Simulation summary

Task: estimate the rev-vdW-DF2 result for orthorhombic SnGeI₄ (space group Pmm2, no. 25).
Answer: magnetic moment 0.00 μB per atom

Task: estimate the r2SCAN+rVV10 result for Ba5H2O2I4 (space group P-4).
Answer: average volume per atom 32.3 Å³/atom

Task: estimate the r2SCAN meta-GGA result for hexagonal BaH₅B (space group P6₃mc, no. 186).
Answer: lowest principal piezoelectric d coefficient (E ∥ polar axis) -9.6 pC/N, max. thickness-shear k² 13.1 %, largest thin-film transverse piezoelectric coefficient e31,f 0.52 C/m2 and highest thin-film figure of merit for energy harvesting (e31,f²/ε) 2.8 GPa

Q: What does HSE06 hybrid DFT give for orthorhombic Pd₃Rb₂Te₄ (space group Fddd, no. 70)?
A: The computed direct gap E_g^dir is 1.22 eV.

Task: estimate the r2SCAN+rVV10, for the best-conducting or the mean polarisation result for cubic TlSb (space group Pm-3m, no. 221).
Answer: E_pl of the lowest plasmon mode (best-conducting or average polarization) 11.54 eV

Task: estimate the crystal optics for second-harmonic generation (r2SCAN's bands, shifted to HSE06's gap) result for monoclinic Sc₄O₇H₃F (space group Cm, no. 8) (wavelength: 1064).
Answer: birefringent walk-off at the best phase-matching orientation for a 1064 nm pump 1.4 deg, optical birefringence at 1064 nm 0.089 and short-wavelength phase-matching limit of the SHG output 291 nm

Task: estimate the r2SCAN meta-GGA result for M-type TaLuO₄.
Answer: ω_max(Γ) without LO-TO splitting 824 cm^-1, position of the strongest Raman peak between 120 and 400 cm⁻¹ 345 cm^-1, Raman efficiency of the most intense line between 120 and 400 cm⁻¹ 145.0 10⁻⁹ per cm and steradian, combined scattering efficiency of all Raman peaks from 120 to 400 cm⁻¹ (longitudinal optical phonons omitted) 397.4 10⁻⁹ per cm and steradian and Raman peak area ratio A(strongest, 120–400 cm⁻¹)/A(total above 50 cm⁻¹) for non-LO modes 16 %

As measured, CrAgS2 (R3m) has a volume of 17.93 Å³/atom (4 K, diffraction).
Q: What does r2SCAN+rVV10 give for rhombohedral CrAgS₂ (space group R3m, no. 160)?
A: The average volume per atom is 18.1 Å³/atom.